DFT results

BiSeI [Pnma, no. 62], (010) slab, 6.3 Å slab; DFT-PBEsol; theoretical Eg 1.39 eV [experiment: bulk BiSeI (Pnma): optical gap = 1.3 eV (light polarised E parallel to c)]
ordered Cd0.5Zn0.5S [P3m1, no. 156], (11-20) slab, 3.9 Å slab; HSE06@PBE; theoretical Eg 3.57 eV
Nb2WVO8 [Cmm2, no. 35], (010) slab, 10.2 Å slab; DFT-HSE06 (remark: not the ground state); theoretical Eg 0.00 eV
InAlO3 [R32, no. 155]; DFT-PBEsol; theoretical Eg 2.24 eV
ZrPtSi [F-43m], (110) surface, 10.7 Å film; DFT-PBEsol (remark: doubtful: the gap is so narrow that the bands may be crossed or inverted); theoretical Eg 0.11 eV
Sn2SeTe [P21/m], sheet, 1 layer; HSE06@PBE; theoretical Eg 1.27 eV
AlGa3N4 [P-43m]; HSE06@PBE; theoretical Eg 3.65 eV [experiment: AlGa3N4 (alloy, P63mc): band gap = 3.95 eV (film, 106 nm, 300 K, spectroscopic ellipsometry)]
MnAlGe, (100)-oriented film, slab thickness of about 8 Å; DFT-r2SCAN; theoretical Eg 0.00 eV
Ta2O5 [Cmmm, no. 65], (010) slab, 6.6 Å slab; HSE06@PBE; theoretical Eg 3.79 eV [experiment: bulk Ta2O5 (Amm2): band gap = 4.0 eV (powder, diffuse reflectance)]
Ga4SbAs2P [P-42m]; GW (G₀W₀@PBE); theoretical Eg 0.77 eV
ScAg2 [I4/mmm, no. 139], (110) slab, 5.0 Å slab; DFT-r2SCAN; theoretical Eg 0.00 eV
t-ZrO2; DFT-PBE; theoretical Eg 4.05 eV [experiment: band gap = 5.8 eV (tetragonal)]
SiGeN2O [P2_1, no. 4], (100) slab, 14.5 Å slab; HSE06@PBE; theoretical Eg 4.26 eV
ordered W0.5Mo0.5O3 [Pm, no. 6], freestanding sheet, 1L; HSE06@PBE; theoretical Eg 2.79 eV
Ta3Ge2Si4 [C222, no. 21]; rSCAN; theoretical Eg 0.00 eV
ordered Cd0.5Zn0.5Te [R3m, no. 160], (11-20) slab, 4.4 Å slab; GLLB-SC; theoretical Eg 3.61 eV